Computed values

Q: What does r²SCAN give for HfTi2Si6 [Cmcm]?
A: The volume is 14.9 Å³ per atom.

Q: What does r²SCAN give for YTh2N2 [P-3m1]?
A: The volume is 19.9 Å³ per atom.

Task: estimate the r²SCAN result for SrCoGa6 [P4/mmm].
Answer: volume 18.2 Å³ per atom

Task: estimate the HSE06 result for Cu4Mg4NiO9 [C2/m].
Answer: volume 9.6 Å³ per atom

Task: estimate the r²SCAN result for Yb2HfTa2C5 [P2/m].
Answer: volume 12.9 Å³ per atom

Task: estimate the r²SCAN+D4 result for GeSb4Te4 [P-3m1].
Answer: volume 31.1 Å³ per atom

Q: What does r²SCAN+rVV10 give for Ba3Pd2O4Br2 [I4/mmm]?
A: The volume is 19.6 Å³ per atom.

Task: estimate the r²SCAN+rVV10 result for Na17Li3H2(CH3)2(CN2)8 [P1].
Answer: volume 11.7 Å³ per atom

Q: What does r²SCAN give for CaZn3As3 [P63mc]?
A: The volume is 21.4 Å³ per atom.

Task: estimate the r²SCAN+U result for La15Cu16AuO48 [Cm].
Answer: volume 11.7 Å³ per atom

Task: estimate the HSE06 result for Cu2SiS3 [Imm2].
Answer: volume 17.8 Å³ per atom

Task: estimate the r²SCAN+rVV10 result for Rb2ScCuP2 [P-4m2].
Answer: volume 24.6 Å³ per atom

Task: estimate the HSE06 result for Sr2HfO4 [Pbam].
Answer: volume 14.8 Å³ per atom

Q: What does r²SCAN give for Ti3Pt25 [P2/m]?
A: The volume is 15.2 Å³ per atom.

Task: estimate the r²SCAN result for ZrNbNi6 [Pmm2].
Answer: volume 12.4 Å³ per atom

Task: estimate the r²SCAN+rVV10 result for MoFeSi [Pnma].
Answer: volume 13.0 Å³ per atom

Task: estimate the r²SCAN result for Tm3AlO6 [Cmc21].
Answer: volume 12.4 Å³ per atom

Task: estimate the r²SCAN result for MnNi8Zn3N3 [P4/mmm].
Answer: volume 10.5 Å³ per atom

Task: estimate the r²SCAN result for Zr3Pt2C2 [R-3m].
Answer: volume 15.5 Å³ per atom

Task: estimate the r²SCAN+U result for CaY6Mn5O18 [P21].
Answer: volume 11.6 Å³ per atom

Task: estimate the optB86b-vdW result for Ru11TcO47Br [P1].
Answer: volume 16.3 Å³ per atom

Task: estimate the HSEsol result for Mg13GaTe7Se7 [R3].
Answer: volume 29.3 Å³ per atom

Q: What does r²SCAN+rVV10 give for BaPtTe2 [Cmcm]?
A: The volume is 33.3 Å³ per atom.

Task: estimate the r²SCANh result for NdAl3C3 [P63/mmc].
Answer: volume 13.1 Å³ per atom

Q: What does r²SCAN give for KLiAl2Si2 [P4/nmm]?
A: The volume is 21.4 Å³ per atom.

Task: estimate the PBEsol result for Ag15ZnSiP15N32 [I-4].
Answer: volume 10.9 Å³ per atom

Q: What does r²SCAN+rVV10 give for Cu4Sn3As [P3m1]?
A: The volume is 17.9 Å³ per atom.

Task: estimate the r²SCAN result for CaB5C2N2H3 [Cmc21].
Answer: volume 9.0 Å³ per atom

Task: estimate the r²SCAN+rVV10 result for KHg2GaS4 [I222].
Answer: volume 25.3 Å³ per atom

Task: estimate the r²SCAN+rVV10 result for Na2ZnSiTe4 [I-4].
Answer: volume 31.9 Å³ per atom

In the lab, NaWO3 (Pm-3m) shows a volume of 11.50 Å³/atom (diffraction).
Q: What does r²SCAN give for NaWO3 [Pnma]?
A: The volume is 11.5 Å³ per atom.

Task: estimate the r²SCAN+rVV10 result for Hg3Bi4Sb2 [P-1].
Answer: volume 30.7 Å³ per atom